edgarbaileyite (Hg6Si2O7): theory against experiment

Density
- experiment: 9.13 g/cm³ (edgarbaileyite, X-ray density)
- experiment: 9.11 g/cm³ (edgarbaileyite, calculated from cell data, X-ray cell)
- experiment: 9.4 g/cm³ (edgarbaileyite, directly measured)
- calculated, PBE+D3(BJ): 8.806 g/cm³
- calculated, GGA-PBEsol: 9.012 g/cm³
- calculated, GGA-PBE: 8.31 g/cm³
- calculated, r²SCAN+rVV10: 9.17 g/cm³
- calculated, r²SCAN: 8.9 g/cm³

Volume
- experiment: 16.74 Å³/atom (diffraction)
- calculated, GGA-PBEsol: 16.85 Å³/atom
- calculated, MACE-MPA-0 (machine-learned potential): 18.33 Å³/atom
- calculated, GGA-PBE: 18.28 Å³/atom
- calculated, r²SCAN+rVV10: 16.55 Å³/atom
- calculated, CHGNet 0.3.0 (machine-learned potential): 18.73 Å³/atom
- calculated, r²SCAN: 17.06 Å³/atom
- calculated, PBE+D3(BJ): 17.24 Å³/atom
- calculated, PET-MAD-S 1.6+D3(BJ) (machine-learned potential): 16.57 Å³/atom